First-principles data

## GaAl₂P₃ (P3m1)
PET-OMat-S (machine-learned potential) results
cell volume per atom: 21 Å³/atom

## AlSb (F-43m), (110) surface, 4.4 Å film
HSE06@PBE results
electron affinity (EA): 3.4 eV
experimental value: electron affinity = 3.6 eV ((110) face, photoelectric threshold minus the band gap)

## antifluorite magnesium germanide (Fm-3m), Sb-for-Ge substitution, 1-in-8 replacement
DFT (r2SCAN) results
length of lattice vector a: 6.406 Å
average distance from the dopant site to its 8 nearest neighbors: 2.930 Å
ΔV/V (per-atom volumes): 2.524 %

## WRe₃B₈ (Cm), neutral Re vacancy defect (site 1 of 2), 24-site supercell
optB88-vdW results
density of states N(E) averaged over approximately EF ± 0.4 eV: 0.300 states/eV per atom

## Nb₂Cr₂CN (010) surface (P2₁/m), 9.1 Å slab
DFT-PBEsol results
⟨dNN⟩: 2.014 Å
film thickness t from the outermost nuclear positions: 7.762 Å
minimum interatomic distance: 1.898 Å

## ordered GaSe₀.₅S₀.₅ (P3m1), 2D sheet, 1 monolayer
HSE06@PBE results
remark: doubtful
electron affinity (EA): 3.5 eV

## monoclinic chromium(III) chloride, 2D sheet, 1 monolayer
vdW-DF results
E_vac − E_VBM: 6.9 eV

## BaMg₄Si₃ (P4/mmm), neutral H at an interstitial site, 32-site supercell
DFT-PBEsol results
density of states N(E) averaged over approximately EF ± 0.4 eV: 0.197 states/eV per atom

## ordered GaTe₀.₅Se₀.₅, 2D sheet
DFT (LDA) results
remark: doubtful
electron affinity (EA): 4.6 eV

## ZnSnPAs (11-20) surface (R3m), 6.2 Å slab
DFT-PBE results
γ_surf: 0.6 J/m2

## AlCu3, (111) film, about 8 Å thick, with Sb for the outermost Al
DFT-PBE results
remark: doubtful
work function Φ: 4.4 eV

## CdZn₂Se₃ (P6₃mc), neutral Zn vacancy defect (site 1 of 2), relative to the pure elements, supercell of 48 atoms
DFT-PBEsol results
remark: doubtful
energy of formation: 3.0 eV

## Sb2Se2Te (R3m)
PBE+D3(BJ) results
cell volume per atom: 28 Å³/atom
experimental value: volume = 28.79 Å³/atom (diffraction)

## cuprite cuprous oxide (111) surface, 10.0 Å slab
vdW-DF-cx results
E_vac − E_VBM: 5.0 eV
experimental value: ionisation energy = 5.78 eV ((111) face, 90 K, 6 eV laser photoemission)

## BiSb₃Se₆, Sn-for-Sb substitution (site 1 of 3) in a sheet, 1-in-6 replacement
DFT (r2SCAN) results
remark: doubtful: the moment doesn't fit the electron count, so bands are partly filled on this k-mesh
calculated widest band gap in the vicinity of the Fermi level: 0.295 eV
calculated HOMO-LUMO gap: 0.000 eV

## TaNbC2, (10-10) film, about 8 Å thick, with P for the outermost C
DFT-PBEsol results
calculated VBM–CBM gap: 0.0 eV